Compound  Space group  Functional  Remark  Result  measured
LiB3N6  P31m  DFT-PBE  -  net magnetic moment μ 0.0 μB/atom  -
neodymium iron germanide NdFeGe<sub>3</sub>  I4mm  DFT (r2SCAN)  -  density 7.45 g/cm^3; decomposition energy (negative if stable) 58 meV atom⁻¹; electronic DOS g(E<sub>F</sub>) 0.32 per eV per atom  -
Ho-Co-In compound HoCoIn<sub>5</sub>  P4/mmm  DFT-PBE  -  atomic volume 22 Å^3/atom  volume = 21.89 Å³/atom (diffraction)
yttrium iron bromide Y<sub>2</sub>FeBr<sub>2</sub>  P2<sub>1</sub>/m  r2SCAN+rVV10  -  formation energy from the elements -1.1 eV atom⁻¹  -
Sr2MnReO6  Fm-3m  r2SCAN+U  -  atomic volume 13 Å^3/atom  -
titanium beryllium silicide Ti<sub>4</sub>Be<sub>3</sub>Si<sub>3</sub>  Pmmm  DFT (r2SCAN)  -  net magnetic moment μ 0.0 μB/atom  -
Ba<sub>2</sub>ZrO<sub>3</sub>(O<sub>2</sub>)  Cm  hybrid DFT (HSE06)  -  computed direct band gap 4.78 eV; density 5.49 g/cm^3  -
lutetium manganese chromium oxide Lu<sub>2</sub>MnCrO<sub>7</sub>  Imma  r2SCAN+U  -  atomic volume 11 Å^3/atom  -
RaPdF4  Cmc21  DFT (r2SCAN)  -  net magnetic moment μ 0.0 μB/atom  -
NdBiOSe<sub>2</sub>  P4/nmm  hybrid DFT (HSE06)  4f levels left out  computed direct band gap 1.00 eV  -
rubidium copper iron sulfide RbCu<sub>2</sub>FeS<sub>3</sub>  Pmm2  r2SCAN+rVV10  -  atomic volume 19 Å^3/atom  -
Ca<sub>2</sub>PH  R-3m  DFT-PBE  -  atomic volume 22 Å^3/atom  -